NiO (Fm-3m): calculated and measured properties

LO phonon. Calculations give 418 cm⁻¹ with revPBE, 426 cm⁻¹ with PBEsol, 590 cm⁻¹ with HSE06, 561 cm⁻¹ with B3LYP, 403 cm⁻¹ with BLYP, 569 cm⁻¹ with PBEsol+U, on the crystal relaxed again in that, with a U of 6.2 eV on Ni, 573 cm⁻¹ with PBEsol+U, on the crystal relaxed again in that, 422 cm⁻¹ with PBE, 416 cm⁻¹ with RPBE, 593 cm⁻¹ with PBE0, 413 cm⁻¹ with LDA, 601 cm⁻¹ with HSEsol, 593 cm⁻¹ with r²SCAN+U, with HSE06's ε∞ and 550 cm⁻¹ with PBE+U. Measurements give 560 cm⁻¹ (NaCl-type, 298 K, black NiO, cation deficient, infrared), 580 cm⁻¹ (298 K, green NiO, infrared) and 577 cm⁻¹ (298 K, neutron scattering).

Shear modulus. Calculations give 77.9 GPa with vdW-DF3-opt2, 101 GPa with r2SCAN, 73.7 GPa with BLYP, 76.2 GPa with PBEsol, 74 GPa with PBE, 76 GPa with LDA, 108 GPa with HSE06, 76.9 GPa with rVV10, 74.5 GPa with vdW-DF2, 108 GPa with PBE0, 102 GPa with r²SCAN+D4, 78 GPa with optB86b-vdW, 76.6 GPa with BEEF-vdW and 71.2 GPa with RPBE. In the lab it is 84 GPa (298 K, fully dense), 90.8 GPa (at 298 K, from the elastic constants) and 90.77 GPa (single crystal, 298 K).

Highest zone-center phonon (calculated without LO-TO splitting). Calculations give 389 cm⁻¹ with revTPSS, 381 cm⁻¹ with PBE0, 325 cm⁻¹ with BEEF-vdW, 357 cm⁻¹ with PBEsol, 385 cm⁻¹ with r2SCAN, 329 cm⁻¹ with PET-OMat, harmonic, on a structure that the potential relaxed and DFT didn't, 366 cm⁻¹ with LAK, 330 cm⁻¹ with PBE, 406 cm⁻¹ with r²SCAN0, 381 cm⁻¹ with HSE06, 371 cm⁻¹ with LDA, 390 cm⁻¹ with r²SCAN+D4, 336 cm⁻¹ with rVV10 and 350 cm⁻¹ with optB88-vdW. In the lab it is 399 cm⁻¹ (at room temperature, by infrared reflectivity, on a single crystal).